Simulation summary

Crystal, Space group, experiment, Method, Remark, Volume [Å^3/atom]
GaBi, P2/m, -, PBEsol, -, 25
beta-CsBiS2, P21/c, -, HSE06, -, 35
ZnIn5Ga4, C2/m, -, r2SCAN, -, 22
LaYCu2S2Te2, Pc, -, vdW-DF3-opt1, -, 22
rock-salt TaC, -, volume 11.04 Å³/atom (diffraction), LAK, -, 11
Co2 Ni2 Ti3 Zn1, #8, -, MACE-MPA-0 (machine-learned potential), -, 13
Bi1 Br1 Mn1 Se2, #62, -, HSE06, not the ground state, 27
Cl2 I1 K3, #164, -, PBEsol, -, 34
Ni6 Sc2 Si1, #164, -, PET-OMat-S (machine-learned potential), -, 13
MoNi7, Amm2, -, PBEsol, -, 11
Cu2 Mg1, #194, Cu2 Mg1 (Fd-3m): volume 14.42 Å³/atom (diffraction), r2SCAN, -, 14
Ba2 S4 Si1, #11, -, HSE06, -, 27